First-principles data

According to PBE+U, RbAgVO3 (Cmcm) has a volume of 16.2 Å³ per atom.

According to PBE, B1 gallium phosphide has a volume of 17.1 Å³ per atom. Experimentally, GaP (F-43m) has a volume of 20.24 Å³/atom (diffraction).